ZrHfSi₂O₈ (I4̄m2), neutral V_Si (site 2 of 2), 36-atom supercell, referenced to the pure elements | SevenNet-l3i5+D3(BJ) (machine-learned potential) | ΔEf 14.69 eV
Cu-Pt-Ni compound Cu₆PtNi (P6̄m2) | revTPSS (remark: doubtful: it includes the strain energy of another functional's geometry) | E_f -0.03 eV atom⁻¹
TiNbSi4 (Amm2), (010) surface, 3.5 Å film | DFT-PBEsol | work function 4.70 eV
ordered PbSe₀.₅S₀.₅(110) (P4/mmm), 9.2 Å thick film | DFT-PBE | ⟨dNN⟩ 2.943 angstrom | geometric slab thickness excluding atomic radii 6.066 angstrom | smallest interatomic separation 2.855 angstrom
Si2GeN4 (P21/m), C substituting for N (site 4 of 4), 1 in 16 | MACE-MPA-0 (machine-learned potential) | substitutional energy 2.69 eV
InGaTe2 (P63mc), sheet, 1 layer | DFT (LDA) (remark: doubtful) | ionization potential 5.49 eV
cobalt titanium fluoride (CoTiF₆) (Fm3̄m), neutral V_Co, 32-atom supercell, referenced to the pure elements | r²SCAN+rVV10 (remark: not the ground state; doubtful: it includes the strain energy of another functional's geometry) | ΔEf 3.73 eV
PtSeTe (P3m1), (11-20) surface, 3.9 Å film | DFT-PBE | ionization potential 4.30 eV
Bi₃Ca₈SbO₂ (Amm2) | DFT-r2SCAN | D_calc 4.952 g/cm^3 | ⟨dNN⟩ 2.712 angstrom | a 6.687 angstrom | b 6.687 angstrom | lattice constant c 16.51 angstrom | mean separation ⟨d⟩ between antimony and its 9 closest neighbors 3.301 angstrom
ZnPt, (001) film, about 7 Å thick, with Hg for the outermost Pt | DFT-PBE (remark: doubtful) | density of states within about 0.2 eV of the Fermi energy 0.462 states/eV per atom
ZrSiO₄ (P321) | DFT (LDA) | calculated energy band gap 4.46 eV [measured: ZrSiO4 (I41/amd): band gap 7.1 eV (estimate from synchrotron-excited luminescence spectra)]
ordered Ge₀.₅Si₀.₅O₂ (C222₁) | SCAN (remark: doubtful: it includes the strain energy of another functional's geometry) | E_f -2.38 eV atom⁻¹
Sn₂Hf₂S₃Se₅ (Pm), neutral V_S (site 2 of 3), 24-atom supercell | DFT-r2SCAN | calculated gap between the highest occupied and lowest unoccupied levels 0.000 eV
Ga₂In₂As₃Sb (Cm) | DFT-PBEsol | atomic volume 26.8 Å³/atom
iridium cobalt cadmium silicide (IrCoCdSi) (P4mm), (110) facet, 8.0 Å thick film | optB88-vdW | calculated energy band gap 0.00 eV
Ag-Al compound Ag₂Al₅ (R3̄m), neutral Agᵢ, 28-atom supercell | SCAN | density of states within about 0.4 eV of the Fermi energy 0.320 states/eV per atom
silver selenide (AgSe) (F4̄3m), neutral Se_Ag, selenium-rich, 32 atoms/cell | DFT-PBE | ΔEf 0.07 eV
α-Ga2O3 (R-3c) | DFT (LDA) | calculated widest gap in the density of states around EF 2.609 eV | calculated gap between the highest occupied and lowest unoccupied levels 2.609 eV [measured: band gap 5.1 eV (α, corundum)]
yttrium indium nitride (Y₂InN₃) (P4/mmm) | DFT-r2SCAN | a 3.421 angstrom | lattice constant c 14.42 angstrom | D_calc 6.584 g/cm^3 | ⟨dNN⟩ 2.379 angstrom | mean separation ⟨d⟩ between yttrium and its 6 closest neighbors 2.417 angstrom
hafnium tin sulfide (HfSnS₄) (P3m1), Cl_S (site 2 of 4), 1-in-16 replacement | MACE-MPA-0+D3(BJ) (machine-learned potential) | substitutional energy -0.34 eV
molybdenum vanadium sulfide (Mo₃VS₈) (P6̄m2), Br_S (site 2 of 4), with 12.5% bromine | PBE+D3(BJ) | total magnetization of the cell 0.000 Bohr magnetons | max. atomic spin moment ms 0.000 Bohr magnetons
gallium selenide (GaSe), neutral V_Ga in a sheet, 32-atom supercell | DFT (LDA) (remark: doubtful) | total magnetization of the cell 0.464 Bohr magnetons | max. atomic spin moment ms 0.121 Bohr magnetons
AuCuIn8 (C222) | DFT-PBEsol | atomic volume 23.3 Å³/atom
TaSiAs (P4/nmm), neutral Bᵢ, +1% biaxial strain in the (001) plane, 24-atom supercell | SCAN | density of states within about 0.4 eV of the Fermi energy 0.223 states/eV per atom